Calculated properties

LAK predicts that rhombohedral Ba4PdO6 (space group R-3c, #167) (under biaxial strain of +1.6% in the (10-10) plane) has a calculated smallest direct gap of 1.632 eV.
HSE06@PBE predicts that hexagonal zinc telluride (space group P6222, #180) has a calculated smallest direct gap of 1.280 eV. Measurements on ZnTe (F-43m) find a band gap of 2.39 eV (2 K).
WC predicts that tetragonal ordered PbHf0.5Ti0.5O3 (space group P4/mmm, #123) (at 4 GPa) has a calculated smallest direct gap of 1.639 eV.
HSE predicts that cubic magnesium oxide (space group F-43m, #216) (same cell size and shape as ZnO) has a calculated smallest direct gap of 5.321 eV. Measurements on unstrained MgO (Fm-3m) find a band gap of 7.7 eV (direct, optical).
PBE0@PBE predicts that monoclinic ordered Mg0.25Zn0.75S0.25Se0.75 (space group Pm, #6) (under biaxial strain of -2% in the (001) plane) has a calculated smallest direct gap of 3.369 eV.
PBE0@PBE gives BaSrHf2O6 (space group P4/mmm) a calculated smallest direct gap of 6.408 eV.
WC predicts that rhombohedral ordered Cs2Hf0.5Zr0.5I6 (space group R-3m, #166) (under biaxial strain of +2% in the (10-10) plane) has a calculated smallest direct gap of 1.702 eV.
PBE0 gives trigonal Ge2Sc2O5 (space group P-3m1, #164) a calculated smallest direct gap of 2.144 eV.
PBE0@PBE gives cubic ordered In0.75Ga0.25P (space group P-43m, #215) (-1% uniaxial strain parallel to [110]) a calculated smallest direct gap of 1.905 eV. In the lab, In0.75Ga0.25P (P63mc) shows a band gap of 1.6 eV (nanostructure, 10 K, photoluminescence assigned to band-to-band emission).
HSE06@PBE predicts that monoclinic sodium orthothioborate (space group C2/c, #15) (sheared by +3% between the [001] and [010] axes) has a calculated smallest direct gap of 3.796 eV.
DFT-LDA gives quicklime a calculated smallest direct gap of 3.859 eV. As measured, it has a smallest direct gap of 7.08 eV (assigned to Γ though others put the least direct gap at X, at an unstated temperature).
HSE gives wurtzite magnesium sulfide a calculated smallest direct gap of 4.548 eV.